DFT results

[r²SCAN] Ta₈Ru (space group I4/mmm, no. 139), biaxial ε∥ = +3%, (100) plane: density of electronic states g(E) within roughly 0.2 eV on either side of the Fermi level = 0.935 states/eV per atom, elastic strain energy = 27.04 meV/atom, mean in-plane stress (negative in compression) = 8.063 GPa
[GGA-PBEsol] ScNi₅ (space group P6/mmm, no. 191): D_calc = 7.595 g/cm3, nearest-neighbor distance averaged over all atoms = 2.411 Å, unit-cell edge length a = 4.677 Å, unit cell dimension c = 3.906 Å, mean distance between the Ni site and its first-shell neighbors = 2.362 Å [experiment: a = 4.69, c = 3.887 Å (diffraction)]
[GGA-PBEsol] Cu₇Si₂ (space group P3̄m1, no. 164): unit-cell edge length a = 4.027 Å, unit cell dimension c = 7.432 Å, D_calc = 7.971 g/cm3, nearest-neighbor distance averaged over all atoms = 2.428 Å
[optPBE-vdW] CdPb₄Se₅ (space group I4/mmm, no. 139): electron effective mass m* = 0.20 m₀
[PET-OMAD-S (machine-learned potential)] CdHg3Te4 (space group I-42m), -2% biaxial strain in the (100) plane: elastic strain energy = 2.379 meV/atom, mean in-plane stress (negative in compression) = -0.631 GPa
[WC] chalcopyrite-type CuPN₂, -1.6% [001] uniaxial strain: computed band gap Eg = 1.8 eV
[MACE-MPA-0 (machine-learned potential)] BaAl₂ZrO₆ (space group P2₁/c, no. 14): heat of formation = -3.1 eV/atom
[LDA] La₂Au₂AlInGa₄ (space group Pmm2, no. 25): density of electronic states g(E) within roughly 0.2 eV on either side of the Fermi level = 0.295 states/eV per atom
[r²SCAN] Ca4CdSn2 (space group R-3m): computed band gap Eg = 0.0 eV
[rev-vdW-DF2] CuInBr4 (space group C2/m) (remark: doubtful: the gap is so narrow that the bands may be inverted): electron effective mass m* = 0.37 m₀
[HISS] D022 NbAl₃, biaxial ε∥ = -2%, (110) plane: atomic volume = 15 A^3/atom
[r²SCAN] Zr₂TiPt₄Si₄ (space group Immm, no. 71), -1.2% [010] uniaxial strain: unit-cell edge length a = 4.044 Å, cell parameter along the b axis = 6.692 Å, unit cell dimension c = 12.97 Å, D_calc = 10.63 g/cm3, nearest-neighbor distance averaged over all atoms = 2.501 Å, minimum first-shell distance around Si = 2.357 Å
[rMGGAC] KVSe₂O₈ (space group C2/m, no. 12), using the KVS₂O₈ cell parameters: max. atomic spin moment ms = 0.013 Bohr magnetons
[PBEsol+D3] Ca₅Bi₂O₂ (space group P4/mmm, no. 123), biaxial ε∥ = +2.4%, (001) plane: elastic strain energy = 11.15 meV/atom, mean in-plane stress (negative in compression) = 3.079 GPa
[PET-OMAD-S (machine-learned potential)] epsilon-In₂S₃, -1% [112̄0] uniaxial strain: elastic strain energy = 0.507 meV/atom, σ (uniaxial, tension positive) = -0.745 GPa
[GGA-PBEsol] InAl₅P₃Sb₃ (space group P3m1, no. 156): heat of formation = -0.2 eV/atom
[GGA-PBEsol] Sn₃SeTe₂ (space group P3̄m1, no. 164), using the Pb₃SeTe₂ cell parameters (remark: without LO-TO splitting): ω_max(Γ) = 128 cm⁻¹
[PBEsol+DMFT] half-Heusler ErNiSb (space group F4̄3m, no. 216), under biaxial strain of +2% in the (110) plane, other dimensions fixed: largest paramagnetic-state d-shell local moment at long times = 0.018 Bohr magnetons, maximum instantaneous local moment of a d shell = 0.953 Bohr magnetons
[r²SCAN] Rb2InGaAs2O (space group Cm), at 3 GPa: mh* (harmonic average over directions) = 0.439 m₀
[GGA-PBEsol] keatite (SiO₂): atomic volume = 14 A^3/atom [experiment: volume 13.34 Å³/atom (diffraction)]
[SCAN] rock-salt CaS: atomic volume = 23 A^3/atom [experiment: volume 23.03 Å³/atom (diffraction)]
[HSE] K₄NaLiB₂P₄ (space group Cm, no. 8), 2 GPa: computed minimum direct energy gap = 2.702 eV, median energy of optical excitations = 5.204 eV
[r²SCAN] ordered SrZn₁.₅Cd₂.₅ (space group P4̄m2, no. 115): computed band gap Eg = 0.0 eV
[M06-SX] Au₃NbS₃Se (space group R3m, no. 160): computed minimum direct energy gap = 2.336 eV, mh* (harmonic average over directions) = 0.477 m₀